Task: estimate the r2SCAN result for the (110) surface of CdBiS2Cl (C2/m) (11.3 Å film).
Answer: E_vac − E_CBM 3.8 eV

Q: What does PBEsol give for ScRbO2 (I-42d, no. 122)?
A: The mean atomic volume is 19 Å^3/atom.
Measurements on ScRbO2 (P63/mmc) find a volume of 14.63 Å³/atom (diffraction).

Q: What does r²SCAN+SOC give for Ir5Ge7 (I4mm, no. 107)?
A: The near-Fermi-level density of states (DOS, window half-width ≈ 0.4 eV) is 0.370 states/eV per atom.

Q: What does HISS give for LaSbO4 (C2/c)?
A: The calculated smallest valence-to-conduction band gap at the same k-point is 5.188 eV.